Computed values

DFT-LDA predicts that MoCo3 [P4/mmm, No. 123] (remark: doubtful: it includes the strain energy of another functional's geometry) has a heat of formation of 0.05 eV/atom. When MoCo3 (P63/mmc) is measured, the formation enthalpy is -21.2 kJ/mol, or -0.05493 eV/atom (298 K, solid-electrolyte emf data).
r2SCAN meta-GGA predicts that HfMo2N2 [Immm, No. 71] has a heat of formation of -0.74 eV/atom.